Computed values

Experimentally, unstrained TeO2 (P41212) has a band gap of 3.58 eV (powder, 295 K, diffuse reflectance). According to r2SCAN, paratellurite (tellurium dioxide) (uniaxial strain ∥ [110]: -3.6%, transverse dimensions constant) has a theoretical band gap of 3.25 eV.
At the PBEsol level, tetragonal MgTe3Zn2 [P-4m2] shows an average electron effective mass of 0.11 m_0.